According to HSE, SrPb(BO3)2 (R-3) has a theoretical minimum vertical gap between the valence and conduction bands of 4.27 eV.
According to r²SCAN+rVV10, from the optical spectrum, Hg3SbF6 (P-3m1) has a plasma frequency of the Drude term of 3.47 eV.
At the r²SCAN level, ZrBr2Cl2 (Cmmm) shows an electronic dielectric constant of 3.83.
According to r²SCAN+rVV10, Sn2GeCl6 (P2_1/c) has a magnetization M of 0.00 μB per atom.
At the r²SCAN, for the best-conducting or the mean polarisation level, Cs4MgC16 (P-3m1) shows a ħω_p of the lowest plasmon (most conductive polarisation or polarisation average) of 2.60 eV.
According to r²SCAN+U, Li2Ni5FeO8 (Cmmm) (remark: the magnetic order is undecided) has a maximum atomic magnetic moment μ_max of 3.85 Bohr magnetons, a magnetization of 0.49 T, a magnitude of the spin polarisation of the Fermi-level density of states of 100 % and an energy advantage of parallel spin alignment over the best alternative arrangement of -55 meV per magnetic atom.
According to r²SCAN+rVV10, LaMg2InTe4 (R3m) has a magnetization M of 0.00 μB per atom.
According to r²SCAN+rVV10, β-GaO(OH) has an E_f of -1.77 eV atom⁻¹. In the lab, GaO(OH) (Pnma) shows a formation enthalpy of -705.1 kJ/mol, or -1.827 eV/atom (powder, from solubility measurements and heat-capacity entropy).
At the HSE level, TlAgTiTe3 (P21/m) shows a theoretical band gap E_g of 0.58 eV.
According to r²SCAN, Na3AuS2 (R-3c) has an electronic dielectric constant of 4.04.
At the r²SCAN level, RaCd2As2 (I4/mmm) shows an electron effective mass m* of 0.19 m₀.
According to r²SCAN, LiHBrCl (Pmn2_1) has an average volume per atom of 19.2 A^3/atom.